Simulation summary

InGaN₂ [R3m] / hybrid DFT (HSE06) / calculated minimum direct band gap: 1.027 eV [experimental value: In0.5Ga0.5N (alloy, wurtzite, P63mc): band gap = 1.75 eV (film, 295 K, optical absorption)]
BaCaHfZrO6 [I-4], -0.5% biaxial strain in the (100) plane / mBJ / calculated minimum direct band gap: 4.993 eV
Hf2SnSiO8 [I-4m2], +2.4% uniaxial strain along [110] / HSE06@PBE / calculated minimum direct band gap: 5.102 eV
ZrHf₃O₈ [Cmmm], fixed ZrTi₃O₈ cell / DFT (LDA) / calculated minimum direct band gap: 4.092 eV
ScB₃N₄ [P3m1] / GW (G₀W₀@PBE) / calculated minimum direct band gap: 3.011 eV
La₂YTaO₇ [Cmmm] / RPBE / calculated minimum direct band gap: 3.392 eV
MgZn₂O₃ [P3m1] / AM05+U / calculated minimum direct band gap: 2.093 eV [experimental value: MgZn2O3 (alloy, P63mc): band gap = 3.99 eV (film, optical transmission)]
SnMgGe₂N₄ [Cm], (001) plane strained biaxially by +2.4% / HSE06@PBE / calculated minimum direct band gap: 2.504 eV
Sn₂SiGeSe₈, 2D form, +2.4% equibiaxial in-plane strain / DFT (PBE) / calculated minimum direct band gap: 0.413 eV
SrSi₆N₈ [Imm2], shear strain of +1.5% between the [001] and [100] directions / DFT (PBEsol) / calculated minimum direct band gap: 3.501 eV
SnPtSe₄, 2D form, +1% equibiaxial in-plane strain / DFT (PBE) / calculated minimum direct band gap: 1.341 eV
19H-silicon carbide [P3m1], (112̄0) plane strained biaxially by +2.25%, remaining dimensions unchanged / GFN1-xTB (tight binding) / calculated minimum direct band gap: 2.980 eV [experimental value: unstrained SiC (cubic, F-43m): smallest direct gap = 6.0 eV (300 K)]
cubic barium zirconate, (110) plane strained biaxially by +2.4% / GW (G₀W₀@PBE) / calculated minimum direct band gap: 4.504 eV [experimental value: unstrained BaZrO3 (cubic perovskite, Pm-3m): smallest direct gap = 5.3 eV (Γ-Γ)]
HfSSe [P3m1] / hybrid DFT (HSE06) / calculated minimum direct band gap: 2.389 eV
WO3 [P4/nmm], +0.75% biaxial strain in the (001) plane / HSE06@PBE / calculated minimum direct band gap: 2.189 eV [experimental value: unstrained WO3 (P21/c): smallest direct gap = 3.5 eV (direct optical gap, photoelectrochemical)]
WMo₂S₆ [Cm], -1.5% strain applied along the [010] axis / GFN1-xTB (tight binding) (remark: doubtful: it relaxed to a cell whose proportions differ from the given one's by over 8%) / calculated minimum direct band gap: 1.682 eV